| crystal | space group | system | measured | functional | remark | result |
|---|---|---|---|---|---|---|
| monoclinic SnGe4Si4C3 | Cm | - | - | MACE-MPA-0 (machine-learned potential) | doubtful: it relaxed to a cell whose proportions differ from the given one's by over 8% | ΔEf 0.34 eV atom⁻¹ |
| D023 HfAl3 | - | (100) surface plane, 7.9 Å film | - | LDA | - | electron work function 4.48 eV |
| alpha-Ga2O3 | R-3c | (0001) surface plane, 6.7 Å film | bulk Ga2O3 (α, corundum, R-3c): band gap 5.1 eV | HSE06@PBE | - | calculated energy band gap 4.85 eV |
| tetragonal Zr2GeSiO8 | I-4 | - | - | B3LYP | - | calculated energy band gap 6.21 eV |
| rock-salt NaF | Fm-3m | (001) surface plane, 6.9 Å film | - | PET-MAD-S 1.6+D3(BJ) (machine-learned potential) | - | surface energy γ 0.53 J/m^2 |
| ReMoW2S8 | - | sheet | - | PBEsol | - | electron work function 4.27 eV |
| hexagonal WMoSe4 | P-6m2 | neutral Se on the W site, 24-atom cell | Mo0.5W0.5Se2 (monolayer, P63/mmc): optical gap 1.63 eV (monolayer, 12 K, photoluminescence) | rev-vdW-DF2 | - | calculated largest Eg near the Fermi energy 0.322 eV; calculated occupied-unoccupied gap 0.000 eV |
| rhombohedral LiSbTe2 | R-3m | neutral Li on the Sb site, under -1% of biaxial strain in the (0001) plane (on the ordered crystal's own axes), 28-atom cell | - | PBE | - | mean radial shift ⟨Δr⟩ of the defect's first neighbours (negative if inward) -0.081 angstrom; maximum displacement of a host atom from its unrelaxed position 0.258 angstrom |
| α-quartz SiO2 | P3221 | neutral native O interstitial, 27-atom cell, O-rich | - | PBEsol | - | formation energy 1.98 eV |
| hexagonal TlBi2 | P6/mmm | Ge-for-Tl substitution, 1 in 12 | - | SevenNet-l3i5 (machine-learned potential) | - | substitutional energy 0.68 eV |
| In2Ga5As7 | P1 | neutral As vacancy (site 7 of 7), 28-atom cell | - | PBE | - | mean radial shift ⟨Δr⟩ of the defect's first neighbours (negative if inward) -0.019 angstrom; maximum displacement of a host atom from its unrelaxed position 0.539 angstrom |
| monoclinic GaAl5 | C2/m | (100) surface plane, 18.1 Å film | - | PBE | doubtful: the k-mesh, or the interpolation on it, may be too coarse | electronic density of states near the Fermi level (within about 0.2 eV) 0.441 states/eV per atom |
| marcasite FeTe2 | - | (010) surface plane, 15.6 Å film | - | PBE | doubtful | electronic density of states near the Fermi level (within about 0.2 eV) 0.666 states/eV per atom |
| trigonal In3NAs2 | P3m1 | C-for-N substitution, 1 in 4 | - | r2SCAN | - | cell length a 4.019 angstrom; c-axis lattice parameter 10.22 angstrom; average distance from the dopant site to its 4 nearest neighbors 2.297 angstrom; relative change in mean atomic volume -0.226 % |
| 3C-SiC | F-43m | - | bulk modulus 225 GPa (cubic) | PBE | - | bulk modulus B0 214 GPa |
| orthorhombic VSi2 | Fddd | (001) surface plane, 6.2 Å film | - | PBEsol | doubtful: it includes the strain energy of another functional's geometry | surface energy γ 2.29 J/m^2 |